r2SCAN with independent particles and HSE06's gap, where absorption reaches 1 per μm run on ferroelectric lithium metatantalate [R3c], r²SCAN-relaxed geometry finished: theoretical optical gap E_opt = 5.47 eV; vs measured: band gap = 4.7 eV
HSE06+D3 run on magnesium aluminium oxide spinel [Fd-3m] finished: Debye temperature = 859 K; vs measured: Debye temperature = 862 K (300 K, from elastic constants)
r2SCAN+D4 run on holmium(III) phosphate (HoPO4) [I41/amd] finished: stiffness matrix element C33 = 397 GPa, stiffness matrix element C44 = 82.7 GPa, stiffness matrix element C66 = 19.3 GPa
vdW-DF3-opt2 run on Ni3P [I-4] finished: net magnetic moment μ = 0.00 Bohr magnetons per atom
B3LYP run on rubidium iron molybdate (RbFeMo2O8) [P-3m1] finished: ΔE_f = -2.17 eV/atom
DFT (LDA) run on monazite-type cerous phosphate finished: lattice parameter along the a axis = 6.367 angstrom, unit-cell parameter b = 6.916 angstrom, c-axis lattice parameter = 8.100 angstrom, crystallographic angle β = 126.61 degrees; vs measured: b = 7.016 Å (diffraction, on the paper's own axes)
r2SCAN+D3 run on hcp technetium finished: stiffness matrix element C33 = 592 GPa, stiffness matrix element C44 = 120 GPa, stiffness matrix element C66 = 130 GPa
RPA run on antimonselite (diantimony triselenide), after r2SCAN+rVV10 structural relaxation finished: ΔE_f = -0.27 eV/atom; vs measured: formation enthalpy = -128.7 kJ/mol (298.15 K, weighted average of two determinations, calorimetry)
rVV10 run on Ba3P3O10Cl [Pca21] finished: ΔE_f = -2.81 eV/atom
r2SCAN+rVV10 run on potassium triniobate (KNb3O8) [Cmcm] (remark: the highest of several in any direction) finished: zone-center LO phonon frequency = 1006 cm-1
DD-RSH-CAM run on Bi2CaMg2 [P-3m1], after r2SCAN+rVV10 structural relaxation finished: theoretical smallest direct gap = 1.23 eV
HSEsol run on portlandite calcium dihydroxide finished: stiffness matrix element C33 = 45.0 GPa, stiffness matrix element C44 = 10.7 GPa, stiffness matrix element C66 = 37.7 GPa; vs measured: C33 = 33.6 GPa (portlandite, single crystal, Brillouin spectroscopy), C44 = 11.4 GPa (single crystal, Brillouin scattering), C66 = 31.55 GPa (portlandite)
vdW-DF2 run on tin hexathiohypodiphosphate (Sn2P2S6) [Pc] finished: lattice parameter along the a axis = 6.892 angstrom, unit-cell parameter b = 7.771 angstrom, c-axis lattice parameter = 11.939 angstrom, crystallographic angle β = 123.86 degrees; vs measured: a = 6.529, b = 7.485, c = 11.317 Å (on the paper's own axes)
DFT-PBEsol run on c-boron nitride, r²SCAN-relaxed geometry (remark: on the structure from r²SCAN, of the electrons alone, at long wavelengths) finished: optical index n = 2.15, n_max − n_min = 0.000; vs measured: refractive index = 2.12 (cubic); BN (hexagonal layered (hBN), P63/mmc): size of the birefringence = 0.9 (single crystal, at 250 nm, optically negative, imaging spectroscopic ellipsometry)
PBE0 run on BaMn2P2 [I4/mmm] finished: bulk modulus B_0 = 53 GPa
B3LYP run on molybdenum boron carbide (Mo2BC) [Cmcm] finished: cell volume per atom = 10.5 A^3/atom
optB86b-vdW run on Hg3Te4Tl2 [C2/c] finished: ΔE_f = -0.16 eV/atom
HSE06 with spin-orbit coupling run on BaIn2La2Se7 [Pbam], after r2SCAN+rVV10 structural relaxation finished: theoretical energy band gap = 1.47 eV
revPBE run on Na2MoO4 [Fd-3m] finished: clamped-ion dielectric permittivity ε(∞) = 2.77
revPBE run on TlCl [Pm-3m] finished: ΔE_f = -0.97 eV/atom; vs measured: formation enthalpy = -204.1 kJ/mol (298 K)
PBE0 run on zinc-blende ZnS [F-43m] finished: stiffness matrix element C33 = 104 GPa, stiffness matrix element C44 = 48.8 GPa, stiffness matrix element C66 = 48.8 GPa; vs measured: C44 = 44.83 GPa (cubic, single crystal, 300 K, ultrasonic)
DFT (LDA) run on reedmergnerite (BNaO8Si3) finished: ΔE_f = -2.97 eV/atom
revPBE+D3 run on AgI3O9Pd [P-1] finished: lattice parameter along the a axis = 7.191 angstrom, unit-cell parameter b = 8.093 angstrom, c-axis lattice parameter = 8.677 angstrom, unit cell angle ∠(b, c) = 63.47 degrees, crystallographic angle β = 75.86 degrees, γ = 82.11 degrees
r2SCAN+D3 run on EuPd2Si2 [I4/mmm] finished: Eu spin magnetic moment m_s = 6.70 Bohr magnetons